DFT results

1. I2 Se2 Zr1 in C2/m, 2D slab, number of layers: 1: r2SCAN+D3(BJ) cleaving energy 0.22 J/m^2
2. Nb1 Rh1 in P4/mmm, Hf_Nb, substituted fraction x = 1/16: PBEsol electronic DOS in a window of about ±0.4 eV centered on the Fermi energy 0.842 states/eV per atom
3. UTi2O6 in C2/m, Bi substituting for Ti, 1 in 8: MACE-MPA-0 (machine-learned potential) substitution energy E_sub 5.23 eV
4. VPt4SSe9 in P3m1, neutral Pt-on-Se antisite (site 9 of 9), 45-atom cell, from the pure elements: r2SCAN+D3(BJ)-ATM (remark: doubtful: it includes the strain energy of another functional's geometry) energy of formation 0.94 eV
5. TiNbMoCo in Imm2, (100) surface, 6.4 Å film: PBEsol electron work function 4.05 eV
6. Co4 Ta1 Zr1 in F-43m: PBEsol electronic DOS in a window of about ±0.4 eV centered on the Fermi energy 1.329 states/eV per atom, spin polarization near the Fermi level -14.82 %, highest spin moment of any atom 0.416 μB
7. Sc2 Se1 Si1 in R-3m: r2SCAN+SOC ΔEf -1.34 eV per atom
8. Fe3 Ni4 Pt1 in I4/mmm, V_Ni[0], 32 atoms per supercell, pure elements as reference: MACE-MPA-0 (machine-learned potential) energy of formation 1.70 eV
9. La3 N1 O1 S2 in C2/m: r2SCAN+D3(BJ) average volume per atom 22.8 A^3/atom
10. Cl7 Mo2 O2 Tl1 in P-1: LDA highest spin moment of any atom 0.785 μB
11. Ag1 B1 Se2, Ag_Se[0] (3-fold site) in a sheet, 32-atom supercell: HSE06 (remark: doubtful) valence band maximum below the vacuum level 4.71 eV
12. Se7 Ta2 Te1 W2 in Pm, Te_Ta[0] (next to 6 Se), 24 atoms per supercell, pure elements as reference: r2SCAN (remark: doubtful: it includes the strain energy of another functional's geometry) energy of formation 5.42 eV
13. Ag1 In1 Te3 Zr1 in P2₁/m, (010)-oriented surface, 8.2 Å thick: PBEsol nearest-neighbor distance averaged over all atoms 2.799 angstrom, slab thickness between the outermost nuclei 7.283 angstrom, minimum interatomic distance 2.696 angstrom
14. Ag3 Co4 Ir1 in P3m1, (11-20)-oriented surface, 5.3 Å thick: PBEsol electronic DOS in a window of about ±0.2 eV centered on the Fermi energy 0.839 states/eV per atom, spin polarization near the Fermi level -41.74 %, highest spin moment of any atom 1.880 μB
15. Ga1 Ni1 Ti1 in P-62m, (10-10)-oriented surface, 17.4 Å thick: r2SCAN electronic DOS in a window of about ±0.2 eV centered on the Fermi energy 0.635 states/eV per atom
16. Mg2Ag2In in P4/mbm, (100) surface, 11.3 Å film: PBEsol electron work function 3.81 eV
17. La2 Ni3 Si4 Zn1 in C222, Mn_Ni (5-fold site), substituted fraction x = 1/9: PBEsol electronic DOS in a window of about ±0.4 eV centered on the Fermi energy 0.493 states/eV per atom, spin polarization near the Fermi level -9.54 %, net spin magnetization integrated over the cell 2.567 μB, highest spin moment of any atom 2.376 μB
18. In5Al3As8 in Pm, neutral As vacancy (site 8 of 8), 32-atom cell, from the pure elements: HSE06 (remark: doubtful: it includes the strain energy of another functional's geometry) energy of formation 3.31 eV
19. Mg5 N8 Ta3 in R-3m, V_Mg[0] (site 2 of 3), 32-atom supercell: AM05 electronic DOS in a window of about ±0.4 eV centered on the Fermi energy 0.007 states/eV per atom
20. rubidium permanganate in Pnma, Re_Mn, substituted fraction x = 1/4: DSH calculated widest DOS gap near the Fermi level EF 6.288 eV, calculated E_LUMO − E_HOMO 6.288 eV
21. Ag1 Tb1 Te2 in P-42₁m, (100)-oriented surface, 6.9 Å thick: HISS (remark: not the ground state) calculated Eg 2.11 eV
22. Au3GeSb in P-1: vdW-DF2 (remark: doubtful: it includes the strain energy of another functional's geometry) ΔEf 0.21 eV per atom
23. Ag1 Au2 Ca4 Pd1 in R-3m, (11-20)-oriented surface, 12.6 Å thick: r2SCAN nearest-neighbor distance averaged over all atoms 2.983 angstrom, slab thickness between the outermost nuclei 10.51 angstrom, minimum interatomic distance 2.866 angstrom
24. Al1 C1 Nb1 Ti1 in P-3m1, Hf_Ti, dopant: Hf, 12.5%: r2SCAN electronic DOS in a window of about ±0.4 eV centered on the Fermi energy 0.328 states/eV per atom
25. N2 Pt1 Y2 in I4/mmm, O_N, substituted fraction x = 1/10: r2SCAN substitution energy E_sub -2.88 eV
26. Al3 As1 Ga1 N3 in P3m1, V_As[0], 32-atom supercell: mBEEF electronic DOS in a window of about ±0.4 eV centered on the Fermi energy 0.131 states/eV per atom
27. fcc cobalt metal: HSE06 electronic DOS in a window of about ±0.4 eV centered on the Fermi energy 0.451 states/eV per atom, spin polarization near the Fermi level -50.19 %, highest spin moment of any atom 1.916 μB [experiment: Co (cubic close-packed (fcc), nanocrystalline, Fm-3m): ordered moment 1.8 μB (film, 21.6 nm, for Co, 300 K, SQUID magnetometry)]
28. copper zinc silicon selenide in I-42m: r2SCAN calculated widest DOS gap near the Fermi level EF 0.805 eV, calculated E_LUMO − E_HOMO 0.805 eV [experiment: Cu2ZnSiSe4 (orthorhombic, wurtzite-derived, Pmn21): band gap 2.2 eV]
29. Cr3 O8 Zn2 in C2/m, (100)-oriented surface, 4.7 Å thick: PBEsol total magnetic moment per atom 0.46 μB/atom
30. NiAlS2 in I-42d, (110) surface, 5.5 Å film: mBEEF valence band maximum below the vacuum level 5.26 eV
31. Ba8 Mg1 in I4/mmm, (110)-oriented surface, 10.1 Å thick: PBEsol electron work function 2.56 eV
32. NbPt2, (110) film, about 10 Å thick, with Ti for the outermost Nb: GAM calculated Eg 0.00 eV